Calculated properties

DFT-PBE predicts that a two-dimensional (2D) nanosheet of Ga<sub>2</sub>SeTe<sub>2</sub> has a DOS near E<sub>F</sub> (about ±0.2 eV) of 0.409 states/eV per atom and a mean in-plane stiffness (2D Young's modulus) of 47.57 N/m.
MS2 predicts that trigonal Te (No. 152) has a lowest zone-center optical phonon frequency (negative if imaginary) of 85.48 1/cm.
DFT-PBEsol gives Sc<sub>2</sub>TaNbO<sub>8</sub> (No. 5) (remark: doubtful) a directional harmonic mean hole mass ⟨1/m<sub>h</sub>*⟩⁻¹ of 4.120 mₑ.
DFT-PBE predicts that Hf3Ru3As2P (P-6) has a DOS near E<sub>F</sub> (about ±0.2 eV) of 0.550 states/eV per atom.
DFT-r2SCAN gives ScZn2 (P6/mmm) (at 3 GPa) a DOS near E<sub>F</sub> (about ±0.2 eV) of 0.602 states/eV per atom and a mean Fermi speed of 5.223 10⁵ m/s.
AM05 predicts that InAlPSb (No. 25) (cell parameters taken from InGaPSb) (remark: doubtful: the gap is so narrow that the bands may be crossed or inverted) has a theoretical E<sub>g</sub> of 0.12 eV.
DFT-PBE predicts that BaCaTi2O6 (P4mm) (+2% uniaxial strain along [110], other dimensions held) has a theoretical minimum direct energy gap of 2.192 eV.
GFN1-xTB (tight binding) gives B<sub>2</sub>NP (No. 187) (at 3 GPa) (remark: doubtful: it relaxed to a cell whose proportions differ from the given one's by over 8%) an atomic volume of 10.9 Å3/atom.
DFT-r2SCAN predicts that MgGa<sub>3</sub> (No. 221) has a DOS near E<sub>F</sub> (about ±0.2 eV) of 0.327 states/eV per atom, a mean Fermi speed of 12.72 10⁵ m/s, a Hill-averaged shear modulus G<sub>H</sub> of 14.02 GPa, a Hill-averaged Young's modulus of 38.80 GPa, an elastic constant C<sub>11</sub> of 74.91 GPa and an elastic constant C<sub>12</sub> of 46.18 GPa.
DFT (LDA) gives HfN (No. 194) (remark: doubtful: it includes the strain energy of another functional's geometry) an E<sub>f</sub> of -2.19 eV atom⁻¹. Measurements on HfN (NaCl type, Fm-3m) find a formation enthalpy of -369.4 kJ/mol.
DFT-r2SCAN gives ZnCdW2O8 (P2) (+1.6% uniaxial strain along [100], other dimensions held) an avg. NN distance r<sub>NN</sub> of 1.897 Å, a minimum first-shell coordination distance d<sub>min</sub> of W of 1.794 Å and a longest W–neighbour distance in the first coordination sphere of 2.108 Å.
DFT-PBEsol gives V<sub>2</sub>InC (No. 194) an atomic volume of 12.9 Å3/atom.
rSCAN gives a two-dimensional (2D) nanosheet of BiCl<sub>3</sub> an electron affinity χ of 4.22 eV.
DFT-r2SCAN predicts that RuNiSi<sub>2</sub> (No. 4) has a minimum first-shell coordination distance d<sub>min</sub> of Ni of 2.347 Å and a longest Ni–neighbour distance in the first coordination sphere of 2.888 Å.
DFT-PBEsol gives YSc<sub>4</sub>N<sub>5</sub> (No. 71) (-1.6% biaxial strain parallel to (001)) a theoretical E<sub>g</sub> of 0.00 eV.
DFT (LDA) predicts that YScGaN<sub>3</sub> (No. 44) (remark: doubtful: it includes the strain energy of another functional's geometry) has an E<sub>f</sub> of -1.46 eV atom⁻¹.
vdW-DF predicts that BaPbZr2O6 (Pmm2) (+3% biaxial strain in the (001) plane) has an E(ε) − E(0) of 20.82 meV atom⁻¹ and an avg. in-plane stress (+ = tension) of 6.747 GPa.
DFT-PBEsol gives ScInN<sub>2</sub> (No. 123) a cell parameter a of 3.217 Å, a cell length c of 4.602 Å, a mass per unit volume of 6.548 g/cc and an avg. NN distance r<sub>NN</sub> of 2.274 Å.
Stillinger-Weber (force field) predicts that Cd2HgS3 (P3m1) (-1% biaxial strain in the (0001) plane) has a lowest zone-center optical phonon frequency (negative if imaginary) of 60.55 1/cm.
DFT (LDA) predicts that MoP (P-6m2) has an atomic volume of 14.0 Å3/atom. As measured, it has a volume of 14.35 Å³/atom (diffraction).
DFT-PBEsol gives wurtzite MgTe (P63mc) (+1.5% biaxial strain in the (10-10) plane) a theoretical minimum direct energy gap of 2.114 eV. As measured, unstrained MgTe (β, wurtzite, P63mc) has a band gap of 3.49 eV (direct).
DFT-r2SCAN predicts that Zr<sub>2</sub>N<sub>2</sub>O (No. 139) (remark: doubtful) has an electron band mass of 0.37 mₑ.
PW91 gives SrSnTi<sub>2</sub>O<sub>6</sub> (No. 99) (remark: doubtful) a directional harmonic mean hole mass ⟨1/m<sub>h</sub>*⟩⁻¹ of 0.754 mₑ.
PBE+D3(BJ) predicts that CdI2-type MgBr<sub>2</sub> has a static dielectric constant ε<sub>0</sub> of 6.2.